DFT results

KSnH3 (space group P21/m) by r2SCAN meta-GGA => heat of formation -0.12 eV per atom
Pm₂PrTe₆Tl₃ (space group C2/m) by r2SCAN+rVV10 => heat of formation -1.25 eV per atom
C₁₃H₁₃N₃O₄ (space group P2₁) by r2SCAN+rVV10 => heat of formation -0.21 eV per atom
V6FeNi (space group Pm-3) by r2SCAN meta-GGA => heat of formation -0.13 eV per atom
Cr₂MnSe₄ (space group C2/m) by r2SCAN meta-GGA => heat of formation -0.87 eV per atom
ScZrMn4 (space group F-43m) by r2SCAN meta-GGA => heat of formation -0.12 eV per atom
GeLa₅Rh₂ (space group I4/mcm) by r2SCAN meta-GGA => heat of formation -0.71 eV per atom
AlIrMgPt (space group F4̄3m) by r2SCAN meta-GGA => heat of formation -0.87 eV per atom
Ac2Pt3GaSi4 (space group P-4m2) by r2SCAN meta-GGA => heat of formation -1.00 eV per atom
Co₃La₂Si₅ (space group Ibam) by r2SCAN meta-GGA => heat of formation -0.62 eV per atom
C₁₄H₉Fe₂O₇PS₂ (space group P1̄) by r2SCAN+rVV10 => heat of formation -0.40 eV per atom
CsBr3 (space group Pnma) by r2SCAN+rVV10 => heat of formation -1.10 eV per atom; vs measured: formation enthalpy -432.6 kJ/mol (298.15 K, National Bureau of Standards evaluation of measurements)
LaMg2Al (space group F-43m) by r2SCAN meta-GGA => heat of formation -0.21 eV per atom
SrPd2Al2 (space group P4/nmm) by r2SCAN meta-GGA => heat of formation -0.77 eV per atom
C12H8B2I2 (space group C2/m) by r2SCAN+rVV10 => heat of formation 0.01 eV per atom
Pd₄Sb₁₂Sn (space group Im3̄) by r2SCAN+rVV10 => heat of formation -0.18 eV per atom
BaCeSi₂Zn₂ (space group P3̄m1) by r2SCAN meta-GGA => heat of formation -0.57 eV per atom
Cu₃Rh₄ (space group I4/mmm) by r2SCAN meta-GGA => heat of formation 0.05 eV per atom
AgBr₃S (space group P1̄) by r2SCAN+rVV10 => heat of formation -0.16 eV per atom
Ca₂Ni₂Sn (space group Immm) by r2SCAN meta-GGA => heat of formation -0.36 eV per atom
Cu₂RbSe₂Tl (space group Cmcm) by r2SCAN+rVV10 => heat of formation -0.52 eV per atom
MgS (space group P63mc) by r2SCAN meta-GGA => heat of formation -1.65 eV per atom; vs measured: MgS (niningerite, Fm-3m): formation enthalpy -348 kJ/mol (298.15 K)
AlSiSr (space group P6̄m2) by r2SCAN meta-GGA => heat of formation -0.47 eV per atom
RhAgZn2 (space group P4/mmm) by r2SCAN meta-GGA => heat of formation -0.28 eV per atom
Ga₃Y₅ (space group C2/m) by r2SCAN meta-GGA => heat of formation -0.60 eV per atom
Au₃In₂Pd₂ (space group C2/m) by r2SCAN meta-GGA => heat of formation -0.32 eV per atom
Ba₃MgO₉Ru₂ (space group P3̄m1) by r2SCAN meta-GGA => heat of formation -2.33 eV per atom
orthorhombic CuGeO3 (space group Pmma) by r2SCAN+rVV10 => heat of formation -1.40 eV per atom
CuFeSe₄ (space group P2/m) by r2SCAN meta-GGA => heat of formation -0.21 eV per atom
CNiPtSc₂ (space group P4/mmm) by r2SCAN meta-GGA => heat of formation -0.76 eV per atom
CuTe₂Ti (space group P2₁/m) by r2SCAN meta-GGA => heat of formation -0.59 eV per atom
ordered Cs₀.₈K₀.₂Au (space group P4/mmm) by r2SCAN meta-GGA => heat of formation -0.35 eV per atom